{"formula": "Li₅TiNAs₂", "sg": "P4/mmm, tetragonal", "xc": "DFT (PBEsol)", "remark": "without LO-TO splitting", "highest zone-center phonon frequency [cm-1]": 660}
{"formula": "δ-TiH2", "sg": "Fm-3m", "case": "+1.2% uniaxial strain along [111]", "xc": "r2SCAN meta-GGA", "remark": "without LO-TO splitting", "highest zone-center phonon frequency [cm-1]": 1349}
{"formula": "HgGeN₂", "sg": "P3m1, trigonal", "xc": "PET-MAD-S 1.6 (machine-learned potential)", "remark": "without LO-TO splitting", "highest zone-center phonon frequency [cm-1]": 844}
{"formula": "LiZnN", "sg": "F-43m", "xc": "CHGNet 0.3.0 (machine-learned potential)", "remark": "without LO-TO splitting", "highest zone-center phonon frequency [cm-1]": 357}
{"formula": "GaAlNSb", "sg": "Cm, monoclinic", "xc": "PET-MAD-S 1.6 (machine-learned potential)", "remark": "without LO-TO splitting", "highest zone-center phonon frequency [cm-1]": 836}
{"formula": "B2NP", "sg": "P-6m2", "xc": "DFT-LDA", "remark": "without LO-TO splitting", "highest zone-center phonon frequency [cm-1]": 1374}
{"formula": "hexagonal close-packed silver", "xc": "SevenNet-l3i5 (machine-learned potential)", "remark": "without LO-TO splitting", "highest zone-center phonon frequency [cm-1]": 150}
{"formula": "PbGe", "sg": "F4̄3m, cubic", "xc": "r²SCAN+rVV10", "remark": "without LO-TO splitting", "highest zone-center phonon frequency [cm-1]": 187}
{"formula": "D022 tantalum trialuminide", "xc": "EAM (force field)", "remark": "without LO-TO splitting", "highest zone-center phonon frequency [cm-1]": 277}
{"formula": "tin diselenide (SnSe₂)", "case": "ultrathin sheet, ε_biax = +1.2% in plane", "xc": "DFT (PBE)", "remark": "without LO-TO splitting", "highest zone-center phonon frequency [cm-1]": 244}
{"formula": "ScAlN₂", "sg": "P3m1, trigonal", "case": "at p = 4 GPa", "xc": "DFT (PBE)", "remark": "without LO-TO splitting", "highest zone-center phonon frequency [cm-1]": 673}
{"formula": "ε-FeSi", "sg": "P213", "case": "at 8 GPa", "xc": "MACE-MPA-0 (machine-learned potential)", "remark": "without LO-TO splitting", "highest zone-center phonon frequency [cm-1]": 425, "experimental value": "FeSi (cubic B20, P213) at ambient pressure: highest zone-centre phonon 436 cm⁻¹ (Raman scattering)"}
{"formula": "TaNbSb2", "sg": "Imm2", "xc": "DFT (PBEsol)", "remark": "without LO-TO splitting", "highest zone-center phonon frequency [cm-1]": 238}
{"formula": "InGa₂As₃", "sg": "P3m1, trigonal", "case": "biaxial ε_∥ = +1.6%, (101̄0) plane", "xc": "DFT (PBEsol)", "remark": "without LO-TO splitting", "highest zone-center phonon frequency [cm-1]": 246}
{"formula": "Cd₂TeS", "sg": "P4/mmm, tetragonal", "xc": "DFT-LDA", "remark": "without LO-TO splitting", "highest zone-center phonon frequency [cm-1]": 175}
{"formula": "CaMnPb₂", "sg": "I4/mmm, tetragonal", "xc": "PET-OMat-S (machine-learned potential)", "remark": "not the ground state; without LO-TO splitting", "highest zone-center phonon frequency [cm-1]": 173}